Within PBEsol+D3(BJ), cubic AlLaO3 [Pm-3m] is found to have a V/N of 11 A^3/atom. When it is measured, the volume is 11.11 Å³/atom (diffraction).
Within PET-OMat-S (machine-learned potential), Al2Ga2Se3S3 [P1] (superlattice with 2/2 periodicity) is found to have a V/N of 24 A^3/atom.
Within PET-OMat-S (machine-learned potential), CdZnSeTe [Pmm2] (superlattice with 3/3 periodicity) is found to have a V/N of 30 A^3/atom.
Within PBE, Ti2Ta2CN [Cmmm] (1 + 1 superlattice) is found to have a V/N of 13 A^3/atom.
CoPtNi [P3m1] was studied in PET-OMat-S (machine-learned potential), where its V/N equals 13 A^3/atom.
Within SevenNet-0 (machine-learned potential), InB2P2As [I-4m2] is found to have a V/N of 16 A^3/atom.
Within r2SCAN, Ga3AlSb2As2 [Pmm2] (2 + 2 superlattice) is found to have a V/N of 26 A^3/atom.
Al3PSb2 [Imm2] was studied in r2SCAN, where its V/N equals 26 A^3/atom.
Within PBEsol, zinc-blende aluminum arsenide is found to have a V/N of 23 A^3/atom. Experimentally, it has a volume of 22.67 Å³/atom (diffraction).
Within SevenNet-0 (machine-learned potential), Pd2AuAgLi2O4 [Pmm2] (superlattice with 1/1 periodicity) is found to have a V/N of 13 A^3/atom.
Within PET-OMat-S (machine-learned potential), PdPtNi2Ge4 (palladium platinum nickel germanide) [Pm] (superlattice with 2/2 periodicity) is found to have a V/N of 15 A^3/atom.
yttrium scandate [P-3m1] (superlattice with 2/2 periodicity) was studied in PBEsol, where its V/N equals 12 A^3/atom.
chalcopyrite AlGaN2 was studied in AM05, where its V/N equals 11 A^3/atom.
the Ti-W-Co-Al compound TiWCo4Al2 [P4/mmm] (superlattice with 1/1 periodicity) was studied in EAM (force field), where its V/N equals 14 A^3/atom.
Within PBEsol, In3As2Sb [P3m1] is found to have a V/N of 30 A^3/atom.
Within SCAN, CoNiGeSi [Pmm2] is found to have a V/N of 12 A^3/atom.
Within PBEsol, Pb3CdS4 (lead cadmium sulfide) [R-3m] is found to have a V/N of 24 A^3/atom.
GeSiO4 [P21] was studied in RPBE, where its V/N equals 15 A^3/atom.
2H-WSe2 [P63/mmc] was studied in rev-vdW-DF2, where its V/N equals 21 A^3/atom. Experimentally, it has a volume of 20.26 Å³/atom (diffraction).
CaH2 [Fm-3m] was studied in r2SCAN+D3(BJ), where its V/N equals 13 A^3/atom. Experiment gives CaH2 (Pnma) a volume of 12.23 Å³/atom (293 K, diffraction).
diamond-cubic Ge [Fd-3m] was studied in r2SCAN, where its V/N equals 23 A^3/atom. In the lab, it shows a volume of 22.64 Å³/atom (298 K, diffraction).
CuNiInSb [Pm] (1 + 1 superlattice) was studied in LDA, where its V/N equals 16 A^3/atom.
Within rev-vdW-DF2, SnGe3S2TeSe [Pm] (superlattice with 2/2 periodicity) is found to have a V/N of 25 A^3/atom.
Within PBE, NaNbO3 [R3c] is found to have a V/N of 12 A^3/atom. Experiment gives it a volume of 11.93 Å³/atom (84 K, diffraction).